* Pt4In, (100) film, about 9 Å thick ({310} on the underlying cubic axes): HSE06 calculated bandgap 0.00 eV
* strontium platinum palladium phosphide (Sr2Pt2Pd2P3) (space group I-4m2, tetragonal), (100) face, 6.3 Å thick film: HSE06 calculated bandgap 0.00 eV
* Ga3AlN2As2 (space group Cm), (010) surface, 5.3 Å film: r²SCAN+SOC calculated bandgap 1.03 eV
* palladium platinum silicide (PdPt3Si8) (space group C2/m, monoclinic): HISS calculated bandgap 0.00 eV
* zirconium zinc sulfide (Zr4Zn2S) (space group C2/m, monoclinic): HSE06 calculated bandgap 0.00 eV
* zirconium telluride (Zr3Te) (space group P4/mmm, tetragonal), (110) face, 7.8 Å thick film: r2SCAN calculated bandgap 0.00 eV
* hafnium germanide (Hf2Ge) (space group I4/mcm, tetragonal), (100) face, 6.5 Å thick film: HSE06 calculated bandgap 0.00 eV; vs experiment: bulk Hf2Ge (I4/mcm): band gap = 0 eV (metallic, no gap)
* KTlCl4 (space group I41/a), (001) surface, 15.1 Å film: HSE12s calculated bandgap 4.11 eV
* antifluorite dirubidium oxide, (110) face, 19.0 Å thick film: HISS calculated bandgap 2.22 eV
* scandium indium sulfide (Sc8InS4) (space group I4/m, tetragonal), (101) face, 6.9 Å thick film: HSE06 calculated bandgap 0.00 eV
* HP-LaPdSn, (10-10) face, 13.1 Å thick film: HISS calculated bandgap 0.00 eV
* intermetallic NbWMo4 (space group Cmm2, orthorhombic), (010) face, 8.9 Å thick film: HSE06 calculated bandgap 0.00 eV
* intermetallic FePd4Co4 (space group C2/m, monoclinic): PBEsol calculated bandgap 0.00 eV
* CaCu3Ge4O12 (space group Im-3, cubic): GAM calculated bandgap 0.83 eV
* intermetallic CoPd2Al3 (space group P4/mmm, tetragonal): HSE06 calculated bandgap 0.00 eV
* La4Al2O (space group I4/mmm): AM05 calculated bandgap 0.00 eV